Computed values

YScO4 (Cm) / MACE-MPA-0 (machine-learned potential) / Hill-averaged shear modulus GH: 59.46 GPa / E_VRH: 159.1 GPa / Poisson's ratio (Voigt–Reuss–Hill average): 0.338 / polycrystalline longitudinal sound velocity: 7.337 km/s / aggregate shear-wave velocity VS: 3.627 km/s / Debye temperature from elastic constants: 527.8 K
Mo2CoB2 (Immm), (001) plane strained biaxially by -0.5% / DFT (PBEsol) / minimum optical phonon frequency ω_min at the Γ point (imaginary modes negative): 227.2 cm⁻¹
ordered NbAs0.75P0.25 (C2) / PBEsol+DMFT / calculated bandgap energy: 0.00 eV
Zn3Al2O6 (R3m) / DFT (LDA) (remark: doubtful: it includes the strain energy of another functional's geometry) / ΔHf: -2.45 eV per atom
ordered Sn0.5Ge0.5S2 (Pc) / DFT (PBEsol) / electron band mass: 0.33 m_e
NbMo4Pt2Al (P-4m2) / hybrid DFT (HSE06) / electronic DOS in a window of about ±0.2 eV centered on the Fermi energy: 0.607 states/eV per atom
KIrSe2 (R-3m) / hybrid DFT (HSE06) (remark: without LO-TO splitting) / highest Γ-point phonon frequency: 228 cm⁻¹
Sr2Au2NiO2Se2 (I4/mmm) / DFT (PBEsol) / calculated bandgap energy: 0.00 eV
InP (indium monophosphide) (P6_3/mmc), P = 2 GPa / GFN1-xTB (tight binding) / average volume per atom: 20.2 A^3/atom; vs experiment: InP (F-43m) at ambient pressure: volume = 25.27 Å³/atom (diffraction)
Hf2WPt (Fm-3m) / DFT (r2SCAN) / room-temperature resistivity: 13.6 μΩ cm
Na2La2Se3S (Cm) / r²SCAN+D3(BJ)-ATM (remark: doubtful: it includes the strain energy of another functional's geometry) / ΔHf: -2.07 eV per atom
Y2Sc2SeS3 (Pm) / DFT (r2SCAN) / average bond length from Se to its 6 closest atoms: 2.736 Å / average bond length from S to its 6 closest atoms: 2.738 Å